DFT results

[DFT (r2SCAN)] CdUO4 [#65], at a temperature of 300 K: a-axis κ_ph within one 100 nm crystallite = 5.9 W/(m K), κ_L ∥ b (within one 100 nm grain) = 4.2 W/(m K), lattice contribution to the thermal conductivity along c within one grain of size 100 nm = 9.2 W/(m K)
[r2SCAN with spin–orbit coupling] ordered Hf0.5Ti0.5O2 [#119], p-type transport: thermoelectric power (TEP) at 600 K with doping of 1e+18 per cubic centimetre = 773 μV/K, thermoelectric power (TEP) at 600 K with doping of 1e+19 per cubic centimetre = 575 μV/K, thermoelectric power (TEP) at 600 K with doping of 1e+20 per cubic centimetre = 378 μV/K, thermoelectric power (TEP) at 600 K with doping of 1e+21 per cubic centimetre = 193 μV/K
[DFT (r2SCAN)] AlB2-type MnB2: axial thermal expansivity (1/a)(da/dT) at room temperature = 5.7 ppm/°C, axial thermal expansivity (1/b)(db/dT) at room temperature = 5.7 ppm/°C, lattice thermal expansion coefficient (1/c)(dc/dT) at room temperature = 13.4 ppm/°C [expt.: linear thermal expansion coefficient 5.1 10⁻⁶/K (in the basal plane, 300 K, high-temperature X-ray powder diffraction), linear thermal expansion coefficient 14.6 10⁻⁶/K (along c, 300 K, high-temperature X-ray powder diffraction)]
[DFT (r2SCAN)] LaRhAs [#109]: superconducting gap parameter Δ = 0.29 meV, spread in the pairing gap Δ = 26 %, London magnetic penetration depth = 82 nm, superconducting coherence length = 180 nm, phonon-enhanced Sommerfeld coefficient = 5.5 mJ/(K² mol of formula units), spin-summed Fermi-level DOS = 0.48 per eV per atom
[DFT (r2SCAN)] TiNiAs [#62]: volume = 13.6 Å^3/atom
[DFT (r2SCAN)] AgCuVO4 [#82], at a temperature of 300 K: median group velocity of heat-carrying phonons along the direction of lowest thermal conductivity = 1.2 km s⁻¹, median relaxation time of heat-carrying phonons along the lowest-κ direction = 9.5 ps
[DFT (r2SCAN)] MgBe2As2 [#164], at a temperature of 300 K: upper cut-off frequency enclosing 50% of the integrated spectral thermal conductivity κ(ω) for 100 nm grains = 114 cm-1, upper cut-off frequency enclosing 90% of the integrated spectral thermal conductivity κ(ω) for 100 nm grains = 192 cm-1
[DFT (r2SCAN)] YSc5N6 [#12] (remark: without LO-TO splitting): top zone-centre optical mode = 643 cm-1
[r2SCAN+rVV10] Ba2MgSb2 [#72]: frequency of the highest phonon mode = 269 cm-1, mean vibrational frequency = 112 cm-1, Debye temperature from the first moment of the phonon density of states = 214 K, max. phononic bandgap width = 80 cm-1, zero-point energy (ZPE) = 20.7 meV per atom, constant-volume specific heat (Cv, 298 K) = 0.223 kJ/(kg K)
[HSE06 with spin–orbit coupling] ZrF4 [#14], conduction-band electrons: (S²σ/τ)_max at room temperature = 7.0 ×10¹⁰ W/(m K² s), (S²σ/τ)_max at T = 600 K = 17 ×10¹⁰ W/(m K² s), (S²σ/τ)_max at T = 900 K = 23 ×10¹⁰ W/(m K² s)
[r2SCAN+rVV10] Mn3PtS8 [#166], at a temperature of 600 K: upper cut-off frequency enclosing 50% of the integrated spectral thermal conductivity κ(ω) for 100 nm grains = 70 cm-1, upper cut-off frequency enclosing 90% of the integrated spectral thermal conductivity κ(ω) for 100 nm grains = 145 cm-1
[r2SCAN with spin–orbit coupling] tetragonal YOF [P4/nmm], holes: (S²σ/τ)_max at room temperature = 51 ×10¹⁰ W/(m K² s), (S²σ/τ)_max at T = 600 K = 85 ×10¹⁰ W/(m K² s), (S²σ/τ)_max at T = 900 K = 99 ×10¹⁰ W/(m K² s)
[r2SCAN+rVV10] Sc5Sb4Te [#87]: average on-site force constant of Sc = 94 N/m, average on-site force constant of Sb = 126 N/m, average on-site force constant of Te = 104 N/m
[HSE06 with spin–orbit coupling] Hf2TiPd4As4 [#6], p-type transport: thermoelectric power (TEP) at 600 K with doping of 1e+18 per cubic centimetre = 9 μV/K, thermoelectric power (TEP) at 600 K with doping of 1e+19 per cubic centimetre = 10 μV/K, thermoelectric power (TEP) at 600 K with doping of 1e+20 per cubic centimetre = 23 μV/K, thermoelectric power (TEP) at 600 K with doping of 1e+21 per cubic centimetre = 47 μV/K
[DFT (r2SCAN)] GaAlO3 [#155], at a temperature of 300 K: phonon frequency at which cumulative κ_lat reaches 50% of the total = 94 cm-1, phonon frequency at which cumulative κ_lat reaches 90% of the total = 265 cm-1
[DFT (r2SCAN)] Ba2NbO(PO4)2F [#4]: electron Fröhlich parameter α_e = 7.33, Fröhlich coupling constant α for holes = 9.70, mean energy of the longitudinal polar phonons = 55 meV